rigid-ion Morse (force field) predicts that rhombohedral BaTiO3 (space group R3m) (+1.2% biaxial strain in the (0001) plane) (remark: doubtful) has a volume of 13 Å³/atom. Measurements on unstrained BaTiO3 (R3m) find a volume of 12.84 Å³/atom (diffraction).
PET-MAD-S 1.6 (machine-learned potential) predicts that LiPF4 (space group P-43m) has a volume of 13 Å³/atom.
r2SCAN predicts that the Th-Au compound ThAu2 (space group P6/mmm) has a volume of 23 Å³/atom. Experimentally, it has a volume of 22.25 Å³/atom (diffraction).
PBEsol gives YSc2N3 (space group I4/mmm) a volume of 12 Å³/atom.
SevenNet-0 (machine-learned potential) gives the yttrium lutetium aluminum oxide YLuAl2O6 (space group Pmma) a volume of 10 Å³/atom.
PBEsol gives the sodium lithium fluoride Na5LiF6 (space group C2/m) (-0.5% uniaxial strain along [100]) a volume of 12 Å³/atom.
PET-OMAD-S (machine-learned potential) gives PbSi4Ge5 (space group I-4m2) (+2% biaxial strain in the (001) plane) a volume of 23 Å³/atom.
SevenNet-0 (machine-learned potential) predicts that the strontium titanium chromium oxide Sr2TiCrO6 (space group P4/mmm) has a volume of 12 Å³/atom.
LDA predicts that the gallium cadmium tin oxide Ga2Cd3SnO8 (space group Cm) has a volume of 12 Å³/atom.
rigid-ion Morse (force field) gives the magnesium zinc oxide Mg3Zn2O5 (space group C2/m) (-1.5% uniaxial strain along [001]) a volume of 9 Å³/atom.
PET-OMat-S (machine-learned potential) predicts that Ni2In-type InCu2 has a volume of 15 Å³/atom.
rigid-ion Morse (force field) predicts that the magnesium zinc oxide MgZn4O5 (space group R3m) (+1.5% biaxial strain in the (0001) plane) has a volume of 12 Å³/atom.
PET-OMat-S (machine-learned potential) gives YScN2 (space group P4/mmm) a volume of 13 Å³/atom.
rigid-ion Morse (force field) gives the strontium calcium titanium oxide SrCaTi2O6 (space group I-42m) a volume of 12 Å³/atom.
r2SCAN+D3(BJ) predicts that ReSTe (space group R3m) has a volume of 21 Å³/atom. When ReSTe (F-43m) is measured, the volume is 21.11 Å³/atom (296 K, diffraction).
PBEsol gives ZnCdSi2O6 (space group C2/c) a volume of 11 Å³/atom.
PBEsol predicts that the tin silicide Sn2Si3 (space group R-3m) has a volume of 25 Å³/atom.
PET-OMAD-S (machine-learned potential) gives the Au-Ag-Hg compound AuAgHg2 (space group Pmm2) (-1.5% biaxial strain in the (001) plane) a volume of 19 Å³/atom.
ADP (force field) predicts that body-centered cubic copper (at 9 GPa) has a volume of 11 Å³/atom. When Cu (Fm-3m) at ambient pressure is measured, the volume is 11.81 Å³/atom (diffraction).
PET-OMat-S (machine-learned potential) predicts that Ba2MnVO6 (space group Pmm2) has a volume of 13 Å³/atom.
PBE gives silicon-I a volume of 21 Å³/atom. In experiments on it, the volume is 20.02 Å³/atom (diffraction).
GFN1-xTB (tight binding) predicts that gallium(III) arsenide (space group P6_3/mmc) (at 12 GPa) has a volume of 17 Å³/atom. Experimentally, GaAs (F-43m) at ambient pressure has a volume of 22.59 Å³/atom (diffraction).
PET-OMat-S+D3(BJ) (machine-learned potential) predicts that AlGa3P3As (space group Cm) (+3% biaxial strain in the (001) plane) has a volume of 22 Å³/atom.
PBE predicts that rock-salt tin(II) telluride has a volume of 33 Å³/atom. When SnTe (Fm-3m) is measured, the volume is 31.11 Å³/atom (diffraction).